1. NaSiB (0001) surface (P63/mmc): DFT (r2SCAN) surface energy γ 0.75 J m-2
2. Ni2Ir5Pt2 (P-3m1): DFT (r2SCAN) E_f -0.02 eV atom⁻¹
3. celestine (SrSO4) (Pnma): r2SCAN, without spin-orbit coupling, averaged at 300 K, over all directions mean hole effective mass m_h* 4.09 m_0
4. SnIr2Te2S (P21/c), (001) surface: DFT (r2SCAN) (remark: on (001), C next to Ir, H to Ir and Sn) final-state energy for CH4 dissociation onto adjacent sites (r2SCAN) 0.02 eV
5. Ca2HoTaO6 (P21/c): hybrid DFT (HSE06) ρ_calc 6.67 g/cm³, energy relative to the most stable decomposition products 1 meV/atom
6. MnV4O8(AsO4)3 (P-4): r2SCAN+rVV10 shear modulus of elasticity 44 GPa, elastic modulus 103 GPa
7. Sr6YAl(BO3)6 (R-3): DFT (r2SCAN) ρ_calc 4.25 g/cm³, energy relative to the most stable decomposition products -20 meV/atom, energy of cohesion 6.49 eV atom⁻¹
8. Pd4B (P4122): DFT (r2SCAN) E_f -0.24 eV atom⁻¹
9. Rh7Sn (211) surface (Fm-3m): DFT (r2SCAN) surface energy γ 2.20 J m-2
10. Rb2Ba22Si8O39 (P4/m): DFT (r2SCAN) computed bandgap 1.21 eV
11. ReAl2Si (P42nm): r2SCAN+rVV10 magnetic moment per atom 0.00 μB/atom
12. Ti3Si2 (P63mc): DFT (r2SCAN) (remark: the magnetic order is undecided) maximum atomic magnetic moment μ_max 0.20 μB, magnetization 0.00 T, absolute spin polarisation at the Fermi level 0.00 %, E(lowest non-FM order) − E(FM) -3 meV per magnetic atom
13. C14 TiCr2 (P63/mmc), nonmagnetic calculation: DFT (r2SCAN) E_f 0.10 eV atom⁻¹
14. NbSiP (C2/m): DFT (r2SCAN) ρ_calc 5.02 g/cm³, energy relative to the most stable decomposition products 312 meV/atom, energy of cohesion 5.25 eV atom⁻¹, total density of states (TDOS) at E_F 0.26 per eV per atom
15. B5C2N5 (P-1): DFT (r2SCAN) E_f -1.09 eV atom⁻¹
16. La3Al2B3O12 (100) surface (Ia-3d): DFT (r2SCAN) surface energy γ 0.14 J m-2
17. ZnInGaO4 (P2/m): DFT (r2SCAN) E_f -1.89 eV atom⁻¹
18. GeSb6Te (Pm): hybrid DFT (HSE06) computed bandgap 0.00 eV
19. RbNa2Pd3P2 (0001) surface (R-3m): DFT (r2SCAN) adsorption energy of intact H2S (r²SCAN) -0.55 eV
20. ZnO (Immm): hybrid DFT (HSE06) mean atomic volume 13.9 Å³ per atom [experimental value: ZnO (P63mc): volume = 11.90 Å³/atom (293 K, diffraction)]
21. LiTlAgInSe4 (I-4): r2SCAN+rVV10 E_f -0.61 eV atom⁻¹
22. HfMo7N12 (101) surface (Cm): DFT (r2SCAN) surface energy γ 1.90 J m-2
23. AgCuAl2O4 (R-3m), (10-14) surface: r2SCAN+rVV10 IP 4.63 eV
24. Li3Cu2Al5Se4S6 (C222), As_Se: the study of a defect (r2SCAN, against HSE06's band edges) ΔE_f of the defect at midgap under optimal growth conditions for its formation 1.26 eV
25. Ca5V2O10 (P21/c), (001) surface: r2SCAN+U surface energy γ 0.70 J m-2
26. TaSe3 (P21/m): r2SCAN+rVV10 bulk modulus K 49 GPa
27. Sr7Nb2O12 (010) surface (P2/c): DFT (r2SCAN) (remark: on (010)) dissociative adsorption barrier of gas-phase H2 (r2SCAN) 0 eV
28. Si8O17 (Pmm2): hybrid DFT (HSE06) computed direct band gap 3.20 eV
29. KCa3Ni3Ru6P9 (Fmmm): DFT (r2SCAN) mean atomic volume 17.3 Å³ per atom
30. Ca4Ir7As6 (211) surface (Im-3m): DFT (r2SCAN) surface energy γ 1.17 J m-2
31. Ti4Si2C3 (P-3m1): DFT (r2SCAN) E_f -0.74 eV atom⁻¹
32. La4GeV3O16 (C222): r2SCAN+U ρ_calc 4.70 g/cm³, energy relative to the most stable decomposition products 60 meV/atom, total density of states (TDOS) at E_F 0.25 per eV per atom